Simulation summary

| Compound | Symmetry | Case | Theory | Remark | Result | measured |
|---|---|---|---|---|---|---|
| Cd2SSe | P3m1 | - | PBE | - | lattice constant a 4.292 Å; lattice constant c 28.01 Å; ρ_calc 4.992 g/cm^3; mean nearest-neighbour distance 2.604 Å; minimum distance from Cd to its nearest neighbors 2.572 Å; longest Cd–neighbour distance in the first coordination sphere 2.690 Å | - |
| FeBi2ScO6 | R3 | strained +2.25% in shear between [11-20] and [0001] | LDA+U | not the ground state | maximum site-projected spin moment 4.073 Bohr magnetons | - |
| skutterudite Os4EuSb12 | - | - | MACE-MPA-0 (machine-learned potential) | - | enthalpy of formation -0.15 eV/atom | - |
| CoPd | P4/mmm | - | r2SCAN | - | DOS within ~0.2 eV of EF 0.802 states/eV per atom; mean Fermi velocity ⟨vF⟩ 4.317 10⁵ m/s; spin polarisation near the Fermi level -66.85 %; maximum site-projected spin moment 2.144 Bohr magnetons | CoPd (phase not stated): ordered moment = 2 μB (for Co, neutron diffraction) |
| Pb2TeS | R-3m | - | LDA | - | volume 28.4 A^3/atom | - |
| AlMn2Sb | P2_1 | +2% strain applied along the [001] axis | PBE | - | longest Al–neighbour distance in the first coordination sphere 3.141 Å; average transverse strain -0.495 % | - |
| Cd3Mg3S5Se | P3m1 | cell parameters taken from Mg3Zn3S5Se | PBEsol | - | directional harmonic mean hole mass ⟨1/mh*⟩⁻¹ 0.438 m_e | - |
| Ni3Pt3Fe2 | Pmm2 | under biaxial strain of +1.6% in the (001) plane | PBEsol | doubtful | DOS within ~0.2 eV of EF 0.773 states/eV per atom | - |
| TiWGe2Si2 | Amm2 | - | PET-OMat-S (machine-learned potential) | - | frequency of the lowest Γ-point optical mode (negative values denote imaginary frequencies) 132.7 cm^-1 | - |
| hafnium nitride (HfN) | P6_3/mmc | +0.8% strain applied along the [0001] axis | PET-MAD-S 1.6 (machine-learned potential) | - | volume 11.6 A^3/atom | unstrained HfN (Fm-3m): volume = 11.53 Å³/atom (diffraction) |
| Ge2Cd2SeTe3 | Pmmm | - | PET-OMat-S (machine-learned potential) | without LO-TO splitting | highest Γ-point phonon frequency 118 cm^-1 | - |
| TiZrSe4 | - | two-dimensional structure, -0.5% equibiaxial in-plane strain | PBE | - | DOS within ~0.2 eV of EF 0.178 states/eV per atom | - |